Simulation summary

Task: estimate the r²SCAN result for calcite-type NNaO3.
Answer: formation energy -1.00 eV per atom
As measured, it has a formation enthalpy of -467.9 kJ/mol (298 K).

Task: estimate the r²SCAN result for InS2Ta (space group P-6m2).
Answer: formation energy -1.01 eV per atom

Task: estimate the r²SCAN result for F6HfMg (space group Fm-3m).
Answer: formation energy -4.00 eV per atom

Task: estimate the r2SCAN+rVV10 result for rhombohedral C60 polymer (C) (space group R-3m).
Answer: formation energy 0.44 eV per atom
In experiments on C (diamond, Fd-3m), the formation enthalpy is 1.88 kJ/mol, or 0.0195 eV/atom (298 K, relative to graphite).

Task: estimate the HSE result for Na2TeO3 (space group P-3).
Answer: formation energy -1.44 eV per atom
In the lab, Na2TeO3 (P21/c) shows a formation enthalpy of -1003 kJ/mol.

Q: What does r²SCAN give for C49 TiSi2 (space group Cmcm)?
A: The formation energy is -0.54 eV per atom.
Experimentally, TiSi2 (Fddd) has a formation enthalpy of -171 kJ/mol, or -0.591 eV/atom (solute-solvent drop calorimetry).

Q: What does r²SCAN give for Cd9Nd11Rh4 (space group Cmmm)?
A: The formation energy is -0.54 eV per atom.

Q: What does r²SCAN give for Sb3Sn3Zr10 (space group P-62m)?
A: The formation energy is -0.71 eV per atom.

Q: What does r2SCAN+rVV10 give for OSb3Sr6 (space group Cmc2_1)?
A: The formation energy is -1.47 eV per atom.

Task: estimate the rev-vdW-DF2 result for Ba3InN (space group C2/m).
Answer: formation energy -0.55 eV per atom

Q: What does r²SCAN give for Y5SeS4 (space group I4/m)?
A: The formation energy is -2.20 eV per atom.

Q: What does r2SCAN+rVV10 give for Al2TeSe (space group P-6m2)?
A: The formation energy is -0.59 eV per atom.

Q: What does r²SCAN give for Al4GeO8 (space group C2/m)?
A: The formation energy is -2.96 eV per atom.

Task: estimate the HSE result for FeLaO4Sr (space group I4mm).
Answer: formation energy -2.75 eV per atom

Q: What does r2SCAN+rVV10 give for Cd2SbAs2I (space group C2/c)?
A: The formation energy is -0.28 eV per atom.

Q: What does r2SCANh give for KNdO2 (space group R-3m)?
A: The formation energy is -2.85 eV per atom.

Task: estimate the r2SCAN+U result for SrCuZnF7 (space group P21/c).
Answer: formation energy -2.71 eV per atom

Q: What does r2SCAN+rVV10 give for La5SiTe4 (space group I4/m)?
A: The formation energy is -1.69 eV per atom.

Q: What does r²SCAN give for Pd2Sc5 (space group Cccm)?
A: The formation energy is -0.53 eV per atom.

Task: estimate the r²SCAN result for Ni2Si (space group I4/mmm).
Answer: formation energy -0.38 eV per atom
As measured, Ni2Si (δ, orthorhombic, Pnma) has a formation enthalpy of -33.6 kcal/mol.

Task: estimate the r2SCAN+rVV10 result for Al2MgSe4 (space group R-3m).
Answer: formation energy -1.13 eV per atom

Q: What does r2SCAN+U give for CaCr3O14P4 (space group P2_1/c)?
A: The formation energy is -2.50 eV per atom.

Q: What does r2SCAN0 give for Sr-hardystonite (O7Si2Sr2Zn)?
A: The formation energy is -3.08 eV per atom.

Task: estimate the r²SCAN result for CHf4N3 (space group R-3m).
Answer: formation energy -1.75 eV per atom